Calculated properties

zeta′-Au₅Sn, -2% [112̄0] uniaxial strain by RPBE → DOS within ~0.2 eV of EF 0.276 states/eV per atom
Ag2CuSn (space group P3m1), at 2 GPa by PBEsol (remark: doubtful) → DOS within ~0.4 eV of EF 0.340 states/eV per atom
rhombohedral BiFeO₃, -1.5% biaxial strain parallel to (0001) by PBE → a-axis lattice constant 5.534 angstrom, c lattice constant 14.18 angstrom, crystal density 8.287 g/cm3, average nearest-neighbour interatomic distance 2.019 angstrom, shortest Fe–X distance (X in the first shell) 1.945 angstrom, distance from Fe to its farthest first-shell neighbor 2.147 angstrom [experimental value: unstrained BiFeO3 (R3c): density = 8.38 g/cm³ (bulk); unstrained BiFeO3 (rhombohedrally distorted perovskite, R3c): a = 3.965 Å (300 K)]
GeSi3 (space group R3m) by r2SCAN → calculated minimum direct band gap 1.340 eV
CaCd₂P₂ (space group P3̄m1, no. 164), 1.5 GPa by PBEsol (remark: doubtful) → average high-frequency dielectric constant 12.07, long-wavelength refractive index n∞ averaged over polarisation directions 3.475
ordered MoSe₁.₅Te₀.₅ (space group P3m1, no. 156), 4 GPa by PBE0@PBE → calculated minimum direct band gap 2.321 eV [experimental value: MoSe1.5Te0.5 (alloy, P63/mmc): optical gap = 1.42 eV (1 layer, photoluminescence peak)]
MnRhIn₂ (space group Fm3̄m, no. 225), 3 GPa by PBE → a-axis lattice constant 6.491 angstrom, crystal density 9.409 g/cm3, average nearest-neighbour interatomic distance 2.811 angstrom, avg. NN distance at the In site (8 neighbors) 2.811 angstrom
rutile FeF₂ by PBEsol+U → maximum site-projected spin moment 3.798 μB [experimental value: ordered moment = 4 μB (for Fe, 23 K)]
Gd2SSe2 (space group P-6m2) by MACE-MPA-0 (machine-learned potential) (remark: without LO-TO splitting) → highest-frequency Γ mode without LO–TO splitting 344 1/cm
ordered Cd₀.₅Zn₀.₅O (space group P3m1, no. 156) by PET-OMat-S+D3(BJ) (machine-learned potential) → C44 18.78 GPa, VRH Poisson's ratio 0.395, longitudinal sound speed in the polycrystalline material 4.836 km/s, polycrystalline transverse sound velocity 2.015 km/s, Debye temperature from elastic wave velocities 279.7 K
Ba2ZrRuO6 (space group Fm-3m) by PBE → crystal density 6.628 g/cm3, average nearest-neighbour interatomic distance 2.211 angstrom, a-axis lattice constant 8.263 angstrom, avg. NN distance at the Ba site (12 neighbors) 2.922 angstrom
Co21B6Sn2 (space group Fm-3m) by PBE → ΔHf -0.2 eV atom⁻¹
MnTiCl₆, sheet by PBEsol → a-axis lattice constant 6.157 angstrom, average nearest-neighbour interatomic distance 2.361 angstrom, thickness t measured between outermost atomic centres 2.732 angstrom, shortest Ti–X distance (X in the first shell) 2.347 angstrom, distance from Ti to its farthest first-shell neighbor 2.347 angstrom
MnP-type FeP, -1% biaxial strain parallel to (010) by PBEsol → total magnetic moment per atom 0.0 μ_B/atom
ordered Hf₀.₅Ti₀.₅O₂ (space group Pc, no. 7), +1% biaxial strain parallel to (001) by PET-OMat-S (machine-learned potential) → average volume per atom 11 Å³ per atom
Pd2Ni2GeSi3 (space group Pm), +1.5% biaxial strain in the (010) plane, other dimensions held by r2SCAN → DOS within ~0.2 eV of EF 0.270 states/eV per atom, strain energy per atom 6.624 meV atom⁻¹, average in-plane stress (tensile positive) 4.880 GPa
PdCoGe₂ (space group Pmn2₁, no. 31) by PBEsol → ΔHf -0.4 eV atom⁻¹
MnP₂FeO₆ (space group R3, no. 146) by PW91 (remark: doubtful: it includes the strain energy of another functional's geometry) → ΔHf -1.5 eV atom⁻¹
ordered W₀.₅Mo₀.₅S₀.₅Se₁.₅ (space group P3m1, no. 156) by GFN1-xTB (tight binding) → average volume per atom 19 Å³ per atom
SnHfSi₂O₈ (space group Pmmm, no. 47) by PBE → average electron effective mass 0.32 m₀
AuGa (space group Cmmm) by PBEsol (remark: doubtful: it relaxed to a cell whose proportions differ from the given one's by over 8%) → average volume per atom 18 Å³ per atom [experimental value: AuGa (Pnma): volume = 17.14 Å³/atom (diffraction)]
SrYbMg₄Bi₄ (space group C2/m, no. 12) by SevenNet-0 (machine-learned potential) → incompressibility 29 GPa
ordered Mg₀.₂₅Hg₀.₇₅Se₀.₁₂₅S₀.₁₂₅Te₀.₇₅ (space group R3m, no. 160) by LDA (remark: doubtful: it includes the strain energy of another functional's geometry) → ΔHf -0.3 eV atom⁻¹
HfZrN (space group Cmmm, no. 65), -1% [010] uniaxial strain by r2SCAN (remark: without LO-TO splitting) → highest-frequency Γ mode without LO–TO splitting 562 1/cm